Computed values

GGA-PBEsol predicts that diamond-cubic Ge (Fd-3m) has a volume of 23 Å³/atom. In experiments on Ge (Fd-3m), the volume is 22.64 Å³/atom (298 K, diffraction).
optB88-vdW predicts that ScAg2 (I4/mmm) has a volume of 19 Å³/atom.
HSEsol gives pyrite-type OsSe2 a volume of 17 Å³/atom. Experiment gives it a volume of 17.52 Å³/atom (diffraction).
LDA gives Cu2La (#191) a volume of 19 Å³/atom. Experimentally, Cu2La (P6/mmm) has a volume of 20.76 Å³/atom (diffraction).
vdW-DF3-opt2 gives half-Heusler MnNiSb (F-43m) a volume of 17 Å³/atom. In the lab, it shows a volume of 17.23 Å³/atom (diffraction).
rVV10 gives antifluorite K2O a volume of 22 Å³/atom. As measured, it has a volume of 22.22 Å³/atom (diffraction).
r²SCAN predicts that TlCl (Pm-3m) has a volume of 28 Å³/atom. When TlCl (Pm-3m) is measured, the volume is 29.68 Å³/atom (diffraction).
HSEsol gives FeV2O4 (Fd-3m) a volume of 11 Å³/atom. As measured, FeV2O4 (Fd-3m) has a volume of 10.79 Å³/atom (diffraction).
HSE06 predicts that Zn2MoO7Se (#4) has a volume of 14 Å³/atom. Experimentally, Zn2MoO7Se (P21) has a volume of 13.87 Å³/atom (293 K, diffraction).
optB88-vdW gives tetradymite-type Sb2Te2Se a volume of 32 Å³/atom. Experimentally, Sb2Te2Se (R-3m) has a volume of 30.32 Å³/atom (302 K, diffraction).
r2SCAN+rVV10 gives ZnDyCsTe3 (#63) a volume of 35 Å³/atom. When ZnDyCsTe3 (Cmcm) is measured, the volume is 35.46 Å³/atom (153 K, diffraction).
RPBE gives CuSr2O2Cl2 (#139) (remark: it relaxed far from the starting structure) a volume of 23 Å³/atom. As measured, CuSr2O2Cl2 (I4/mmm) has a volume of 17.63 Å³/atom (diffraction).
BLYP gives Magnéli phase V5O9 a volume of 10 Å³/atom. Experiment gives it a volume of 10.00 Å³/atom (diffraction).
MS2 gives SrB4O7 (#31) a volume of 8 Å³/atom. When it is measured, the volume is 8.42 Å³/atom (diffraction).
r²SCAN predicts that CoB (#62) has a volume of 8 Å³/atom. When CoB (Pnma) is measured, the volume is 7.86 Å³/atom (diffraction).
RPBE predicts that K (Im-3m) has a volume of 80 Å³/atom. Experimentally, it has a volume of 71.77 Å³/atom (66 K, diffraction).
r2SCAN+rVV10 predicts that chalcopyrite AgAlSe2 (I-42d) has a volume of 24 Å³/atom. In experiments on AgAlSe2 (I-42d), the volume is 23.83 Å³/atom (diffraction).
LDA gives Ba3NiTa2O9 (P-3m1) a volume of 13 Å³/atom. When it is measured, the volume is 13.53 Å³/atom (diffraction).
HSE06+D3 predicts that In3Ru (#136) has a volume of 21 Å³/atom.
HSEsol predicts that SnBaS2 (#14) has a volume of 28 Å³/atom. Measurements on it find a volume of 28.57 Å³/atom (diffraction).
r2SCAN+rVV10 predicts that NiSO4 (Cmcm) has a volume of 10 Å³/atom. Experimentally, it has a volume of 10.68 Å³/atom (diffraction).
optB88-vdW gives NiNb2O6 (Pbcn) a volume of 11 Å³/atom. As measured, NiNb2O6 (Pbcn) has a volume of 11.09 Å³/atom (diffraction).
r²SCAN predicts that K2Mn(SO4)2·2H2O (#2) has a volume of 12 Å³/atom. Measurements on K2Mn(SO4)2·2H2O (P-1) find a volume of 11.94 Å³/atom (diffraction).
vdW-DF3-opt2 predicts that antifluorite K2S has a volume of 33 Å³/atom. Experimentally, K2S (Fm-3m) has a volume of 33.65 Å³/atom (diffraction).